Within LDA, InSeCl$_{7}$ [P1] (at p = 2 GPa) is found to have a theoretical direct gap E$_{g}$,dir of 2.787 eV.
CaPbSn$_{2}$O$_{6}$ [P4/mmm] was studied in r²SCAN, where its theoretical direct gap E$_{g}$,dir equals 3.383 eV.
C3H9IGe [P21/m] (on the lattice of C3H9ISn) was studied in PBEsol+D3, where its theoretical direct gap E$_{g}$,dir equals 4.027 eV.
Within HSE06, tungsten(IV) telluride (WTe$_{2}$) [P$\bar{6}$m2] (-0.5% equibiaxial strain in (0001)) is found to have a theoretical direct gap E$_{g}$,dir of 1.447 eV.
Within EV93, tetragonal barium molybdate(VI) (under uniaxial strain of -1.5% in the [100] direction) is found to have a theoretical direct gap E$_{g}$,dir of 4.318 eV. In the lab, unstrained BaMoO4 (scheelite, I41/a) shows an optical gap of 4.5 eV (powder, ball-milled 5 h at 500 rpm, crystallite size 24 nm, UV-Vis absorption).
NaScS$_{2}$ [P6$_{3}$/mmc] was studied in HSE12s, where its theoretical direct gap E$_{g}$,dir equals 3.599 eV.
Within HSEsol, KHg$_{2}$PSe$_{4}$ [I222] is found to have a theoretical direct gap E$_{g}$,dir of 0.989 eV and a directional harmonic mean hole mass ⟨1/m$_{h}$*⟩⁻¹ of 0.341 m0.
LuZnPO [R$\bar{3}$m] (+2.4% uniaxial deformation along [0001], cell otherwise fixed) was studied in r²SCAN, where its theoretical direct gap E$_{g}$,dir equals 1.202 eV.
Ca$_{2}$HfO$_{4}$ [I4/mmm] was studied in HSE06, where its theoretical direct gap E$_{g}$,dir equals 5.374 eV and its directional harmonic mean hole mass ⟨1/m$_{h}$*⟩⁻¹ equals 1.359 m0.
Within r²SCAN, PbCN2 [P63/mmc] (on the lattice of SnCN2) is found to have a theoretical direct gap E$_{g}$,dir of 2.268 eV.
C$_{38}$H$_{40}$Cl$_{6}$N$_{6}$O$_{2}$S$_{2}$ [P$\bar{1}$] (at p = 2 GPa) was studied in DD-r2SCANH, where its theoretical direct gap E$_{g}$,dir equals 1.113 eV.
post-perovskite MgGeO3 [Cmcm] (-1% biaxial strain in the (001) plane) was studied in HSE06, where its theoretical direct gap E$_{g}$,dir equals 4.934 eV. Experimentally, unstrained MgGeO3 (Pbca) has an optical gap of 5.68 eV (polycrystal, 295 K, diffuse reflectance).